DFT results

| Compound | Space group | System | Method | Remark | Result | experiment |
|---|---|---|---|---|---|---|
| La2Mg3Cd5 | Amm2, No. 38 | - | PET-OMat-S (machine-learned potential) | - | energy of formation -0.19 eV per atom | - |
| SrCaSb4O12 | P-31m, No. 162 | - | GGA-PBEsol | - | computed band gap 2.86 eV | - |
| ZrSiC2 | P63mc, No. 186 | - | r²SCAN | - | hole mass (harmonic mean over directions) 0.291 m_e; shear modulus (Hill average) 50.49 GPa; Young's modulus (Hill average) 137.5 GPa; elastic constant C11 276.8 GPa; elastic constant C12 92.09 GPa | - |
| Ga5YN6 | Cm | - | vdW-DF-C09 | - | energy of formation -0.91 eV per atom | - |
| SiGe5P8 | Pm, No. 6 | - | revTPSS | doubtful: it includes the strain energy of another functional's geometry | energy of formation 0.22 eV per atom | - |
| In3AlO6 | R3, No. 146 | under biaxial strain of -0.8% in the (0001) plane | GGA-PBE | - | computed smallest direct gap 1.725 eV | - |
| BaK2S2 | P-3m1 | - | GGA-PBEsol | - | elastic constant C33 34.87 GPa; elastic constant C44 17.12 GPa; Poisson's ratio (Hill average) 0.288; longitudinal speed of sound in a polycrystal 4.006 km/s | - |
| Fe3PbSn | R-3m | +1.8% shear strain between [0001] and [1-100] | GGA-PBE | - | density of states within about 0.2 eV of the Fermi level 0.570 states/eV per atom; spin polarisation near the Fermi level -3.30 %; largest spin moment on one atom 2.240 μB; energy relative to the unstrained cell 0.808 meV/atom; shear stress 0.818 GPa | - |
| CrGa4 | Immm | - | GGA-PBE | not the ground state; doubtful: it includes the strain energy of another functional's geometry | energy of formation 0.16 eV per atom | - |
| goethite (HFeO2) | - | FM spin arrangement | r2SCAN+rVV10 | - | net moment 1.25 μB per atom | - |
| KAg2PS4 | I-42m, No. 121 | under biaxial strain of +1% in the (100) plane | GGA-PBEsol | - | computed band gap 1.22 eV | unstrained KAg2PS4 (I-42m): band gap = 2.92 eV (powder, optical absorption edge) |
| RuNiSi | F-43m, No. 216 | with the lattice vectors of CoNiSi | GGA-PBEsol | doubtful | net moment 0.00 μB per atom | - |
| Pb2SSe | P4/nmm, No. 129 | under +1.5% shear between [100] and [001] | HSE | - | computed smallest direct gap 0.807 eV | unstrained PbS0.5Se0.5 (alloy, Fm-3m): band gap = 0.33 eV (300 K) |
| CdZnO2 | P3m1, No. 156 | under biaxial strain of +0.75% in the (10-10) plane | PBEsol+U | - | energy relative to the unstrained cell 0.712 meV/atom; mean in-plane stress, positive in tension 1.094 GPa | - |
| Si2CGe | I-42d, No. 122 | +2% (001) biaxial strain, out-of-plane dimension fixed | GFN1-xTB (tight binding) | - | mean electron mass 0.33 electron masses | - |
| tetragonal SnTiO3 | - | - | GGA-PBEsol | - | bulk modulus 77 GPa | SnTiO3 (R-3): bulk modulus = 23 GPa (synchrotron powder diffraction in a diamond anvil cell to 19 GPa) |
| Hg4ZnTe5 | I-4m2, No. 119 | - | LDA | - | volume 32.2 Å³ per atom | - |
| Al5B2P7 | Imm2, No. 44 | under biaxial strain of +3% in the (001) plane | GGA-PBEsol | - | mean electron mass 0.36 electron masses | - |
| CdZnSeTe | Pmm2, No. 25 | under biaxial strain of -2% in the (001) plane | PET-MAD-S 1.6 (machine-learned potential) | - | volume 28.1 Å³ per atom | - |
| magnesium telluride | Fm-3m, No. 225 | - | PET-MAD-S 1.6 (machine-learned potential) | - | volume 26.4 Å³ per atom | MgTe (P63mc): volume = 32.42 Å³/atom (diffraction) |
| Hf2GeSiO8 | I-4m2, No. 119 | - | GGA-PBEsol | - | hole mass (harmonic mean over directions) 2.671 m_e | - |
| GeSi2O6 | C222 | at 3 GPa | PBE0@PBE | - | computed smallest direct gap 7.503 eV | - |
| fluorite-type PtSn2 | Fm-3m | - | RPBE | - | lowest optical phonon at the zone centre (negative if imaginary) 117.2 cm⁻¹ | - |
| MgGaCH | P4/mmm, No. 123 | with the lattice vectors of MgAlCH | GGA-PBEsol | - | mean distance to the nearest neighbour 2.137 Å; mean distance from the Ga site to its 6 nearest neighbours 2.145 Å | - |
| SiC3 | R3m | +1.5% biaxial strain in the (0001) plane, other dimensions held | PBE0@PBE | - | computed smallest direct gap 4.924 eV | - |
| YSc2In3N6 | C2/m, No. 12 | - | GGA-PBE | doubtful | hole mass (harmonic mean over directions) 0.674 m_e | - |
| MgZn3O4 | I-42m, No. 121 | under biaxial strain of +1.5% in the (001) plane | GGA-PBE | without LO-TO splitting | top optical phonon 510 cm⁻¹ | - |
| Hg4SSe3 | P3m1 | -2.4% biaxial strain in the (0001) plane | r²SCAN | - | energy relative to the unstrained cell 8.582 meV/atom; mean in-plane stress, positive in tension -1.955 GPa | - |
| L12 Pt3Cd | - | - | GGA-PBE | - | volume 16.5 Å³ per atom | - |
| kotoite-type Mg3B2O6 | - | under biaxial strain of -3% in the (010) plane | GGA-PBEsol | - | hole mass (harmonic mean over directions) 3.247 m_e; energy relative to the unstrained cell 18.37 meV/atom; mean in-plane stress, positive in tension -10.61 GPa | - |
| Ba2Cu2PSb | P-6m2, No. 187 | +3% (0001) biaxial strain, out-of-plane dimension fixed | GGA-PBEsol | - | energy relative to the unstrained cell 18.59 meV/atom; mean in-plane stress, positive in tension 3.676 GPa | - |
| dicesium trisulfide | Cmc21, No. 36 | - | PW91 | - | hole mass (harmonic mean over directions) 3.394 m_e | - |